| crystal | space group | case | method | remark | theoretical band gap [eV] | measured |
|---|---|---|---|---|---|---|
| La3BiSe2 | P-3m1, No. 164 | - | r2SCAN | - | 0.00 | - |
| SrRhAl4 | Pmma, No. 51 | - | r2SCAN | - | 0.00 | - |
| CuAu-ordered Ga2SbAs | P-4m2, No. 115 | - | HSE06 | - | 0.66 | GaAs0.5Sb0.5 (alloy, F-43m): band gap 0.81 eV |
| monoclinic SrAl2O4 | - | - | HSE06 | - | 5.92 | optical gap 6.5 eV (onset of fundamental absorption in VUV spectra) |
| Ag2MgSiS4 | Pc, No. 7 | - | r2SCANh | - | 3.14 | - |
| KNa2BN2 | I4/mmm, No. 139 | - | HSE06 | - | 3.09 | - |
| GeSe2 | C2/c | - | r2SCAN+rVV10 | - | 1.30 | GeSe2 (amorphous): optical gap 2.2 eV (optical absorption) |
| CsPd2O3 | R-3m | start: r²SCAN | GW (G0W0@r2SCAN) | - | 1.84 | - |
| BaThN2 | P63/mmc, No. 194 | - | HSE06 | - | 1.24 | - |
| β-Li2TiO3 | - | - | HSE06 | - | 4.76 | - |
| Y2MgSe4 | Fd-3m | - | G0W0 with spin-orbit coupling | - | 2.88 | - |
| SrGa2N2 | R-3m, No. 166 | - | HSE06 | - | 1.77 | - |
| CaTi3Bi4 | Fmmm | - | r2SCAN+rVV10 | - | 0.00 | - |
| Sc3GaO6 | R-3, No. 148 | - | HSE06 | - | 6.27 | - |
| Cd2Sn2Bi3P | C2 | - | HSE06 | - | 0.00 | - |
| MgZnS2 | P-4m2, No. 115 | - | an optimally tuned hybrid with spin-orbit coupling | - | 4.75 | - |
| PbDy2O2 | I4/mmm, No. 139 | - | r2SCAN | 4f levels left out | 0.00 | - |
| MgCrO4 | Cmcm, No. 63 | - | HSE06 | - | 3.92 | - |
| Hf2Ge | I4/mcm, No. 140 | - | r2SCAN | - | 0.00 | band gap 0 eV (metallic, no gap) |
| SrCaGa4O8 | Imm2, No. 44 | - | HSE06 | - | 4.76 | - |
| GaAsO4 | P21/c, No. 14 | - | DD-r2SCANH with spin-orbit coupling | - | 4.17 | - |
| CaBi2O6 | P-31m | - | DD-RSH-CAM with spin-orbit coupling | - | 3.91 | - |
| KRuF6 | R-3m, No. 166 | - | HSE06 | - | 3.91 | - |
| Cu2MgGeSe4 | I-42m, No. 121 | - | r2SCAN+rVV10 | - | 0.46 | - |
| Ba2In2O5 | Ima2 | - | r2SCAN | - | 1.41 | optical gap 2.94 eV (at an unstated temperature, by diffuse reflectance spectroscopy, on a polycrystal) |
| In4Te3 | Pnnm, No. 58 | - | HSE06 | - | 0.48 | band gap 0.48 eV (In4Se3 type, orthorhombic, direct) |
| Li2Mg2Si5O13 | P-1, No. 2 | - | DD-r2SCANH | - | 8.88 | - |
| wurtzite-derived orthorhombic ZnSnN2 | Pna21, No. 33 | - | HSE06 | - | 1.33 | - |
| YAg3 | I4/mmm | - | r2SCAN | - | 0.00 | - |
| BaCu2O2 | I41/amd, No. 141 | - | TASK | - | 2.19 | - |
| PbC4O4 | I4/mcm | - | DD-RSH-CAM with spin-orbit coupling | - | 3.47 | - |
| CaMg3GeN4 | Cm, No. 8 | - | r2SCAN | - | 1.61 | - |